crystal	space group	expt.	functional	computed electronic band gap [eV]
alpha-gallium oxide	-	band gap = 5.1 eV (α, corundum)	hybrid DFT (HSE06)	4.6
PtCu	#194	-	revTPSS	0.0
Zr36ReAl17C18	P-6m2	-	DFT (r2SCAN)	0.0
Ge₂MoO₆	#12	-	r2SCAN+rVV10	0.5
CoAlF₆	#225	-	hybrid DFT (HSE06)	3.8
VO(AsO4)	P42/mbc	-	r2SCAN+rVV10	2.5
germanium dioxide	#15	GeO2 (rutile, P42/mnm): band gap = 4.68 eV (10 K, optical absorption)	hybrid DFT (HSE06)	5.4
Ac₂MgSiO₆	#225	-	hybrid DFT (HSE06)	5.6
Ti12O23(O2)	C2/m	-	hybrid DFT (HSE06)	3.9
NiFe2AsTe2	P63/mmc	-	DFT (r2SCAN)	0.0
Sb8Se9S3	P-1	-	HSE06+D3	1.4
thortveitite-type magnesium pyroarsenate	-	-	r2SCAN+rVV10	4.3